## ordered In0.2Sc0.8N (R-3m, No. 166)
PET-OMAD-S (machine-learned potential) results
single-crystal elastic constant C44: 110.1 GPa
Voigt-Reuss-Hill Poisson ratio ν_VRH: 0.230
longitudinal sound speed in the polycrystalline material: 8.350 km s⁻¹
vt (polycrystal): 4.942 km s⁻¹
Debye temperature (elastic): 723.6 K

## ordered In0.5Ga0.5Te (R3m, No. 160)
PBE+D3(BJ) results
single-crystal elastic constant C44: 11.18 GPa

## ordered InP0.6As0.4 (R3m, No. 160)
GFN1-xTB (tight binding) results
single-crystal elastic constant C44: 17.32 GPa
Voigt-Reuss-Hill Poisson ratio ν_VRH: 0.353
Vickers hardness HV from an empirical formula: 3.012 GPa
longitudinal sound speed in the polycrystalline material: 4.191 km s⁻¹
vt (polycrystal): 1.997 km s⁻¹
Debye temperature (elastic): 222.6 K

## FeCoNi (I4mm, No. 107)
EAM (force field) results
single-crystal elastic constant C44: 109.5 GPa
Voigt-Reuss-Hill Poisson ratio ν_VRH: 0.338
longitudinal sound speed in the polycrystalline material: 5.186 km s⁻¹
vt (polycrystal): 2.566 km s⁻¹
Debye temperature (elastic): 383.3 K
measured: FeCoNi (alloy, Fm-3m): Poisson's ratio 0.34 (isotropic average from single-crystal sound velocities)

## ordered InP0.5Sb0.5 (P-4m2, No. 115)
vdW-DF-cx results
single-crystal elastic constant C44: 28.98 GPa
Voigt-Reuss-Hill Poisson ratio ν_VRH: 0.300
Vickers hardness HV from an empirical formula: 3.493 GPa
longitudinal sound speed in the polycrystalline material: 3.957 km s⁻¹
vt (polycrystal): 2.114 km s⁻¹
Debye temperature (elastic): 224.6 K

## MgSnN2 (P3m1, No. 156)
RPBE results
remark: doubtful
single-crystal elastic constant C44: 43.06 GPa
Voigt-Reuss-Hill Poisson ratio ν_VRH: 0.282
longitudinal sound speed in the polycrystalline material: 5.986 km s⁻¹
vt (polycrystal): 3.299 km s⁻¹
Debye temperature (elastic): 442.3 K

## MgZnO2 (P-4m2)
rigid-ion Morse (force field) results
single-crystal elastic constant C44: 62.61 GPa
Voigt-Reuss-Hill Poisson ratio ν_VRH: 0.385
longitudinal sound speed in the polycrystalline material: 6.519 km s⁻¹
vt (polycrystal): 2.818 km s⁻¹
Debye temperature (elastic): 415.4 K

## TiBiSc2O6 (R3)
CHGNet 0.3.0 (machine-learned potential) results
single-crystal elastic constant C44: 36.44 GPa
Voigt-Reuss-Hill Poisson ratio ν_VRH: 0.374
longitudinal sound speed in the polycrystalline material: 5.433 km s⁻¹
vt (polycrystal): 2.434 km s⁻¹
Debye temperature (elastic): 350.3 K

## ordered In0.2Al0.8N (R3m, No. 160)
SevenNet-0 (machine-learned potential) results
single-crystal elastic constant C44: 72.53 GPa
Voigt-Reuss-Hill Poisson ratio ν_VRH: 0.298
Vickers hardness HV from an empirical formula: 13.16 GPa
longitudinal sound speed in the polycrystalline material: 8.521 km s⁻¹
vt (polycrystal): 4.574 km s⁻¹
Debye temperature (elastic): 670.3 K

## ordered CuIn0.5Al0.5Se2 (P-3m1, No. 164)
DFT-PBE results
single-crystal elastic constant C44: 2.96 GPa
Voigt-Reuss-Hill Poisson ratio ν_VRH: 0.383
harmonic average of the effective mass of holes over crystal directions: 0.635 m_e

## ordered Na0.5Li0.5Ta0.5Nb0.5O3 (R3, No. 146)
SevenNet-l3i5 (machine-learned potential) results
single-crystal elastic constant C44: 35.74 GPa
Voigt-Reuss-Hill Poisson ratio ν_VRH: 0.274
longitudinal sound speed in the polycrystalline material: 5.202 km s⁻¹
vt (polycrystal): 2.901 km s⁻¹
Debye temperature (elastic): 421.7 K

## InCu3S3 (R-3, No. 148)
MACE-MPA-0 (machine-learned potential) results
single-crystal elastic constant C44: 23.06 GPa
Voigt-Reuss-Hill Poisson ratio ν_VRH: 0.311
longitudinal sound speed in the polycrystalline material: 4.058 km s⁻¹
vt (polycrystal): 2.125 km s⁻¹
Debye temperature (elastic): 269.4 K